DFT results

formula; symmetry; case; method; result; lab value
skutterudite cobalt triphosphide; -; hydrogen at an interstitial site; DFT (r2SCAN); "binding energy of one added H atom -1.00 eV; volume that one added H atom takes up 3.6 Å³; change of the cell's net moment with one H atom added 0.99 μB"; -
yttrium chromate(V); I41/amd; -; DFT (r2SCAN); volume 13.2 Å³/atom; volume = 13.17 Å³/atom (diffraction)
CdInAsS; Pmn21; (010) slab; DFT (r2SCAN); ionization energy 5.17 eV; -
IrPt; R-3m; (0001) surface, slab: large; DFT (r2SCAN); "adsorption energy of OH by r2SCAN 0.82 eV; adsorption energy of OOH by r2SCAN 3.94 eV; adsorption energy of OH less that of OOH by r2SCAN -3.116 eV"; -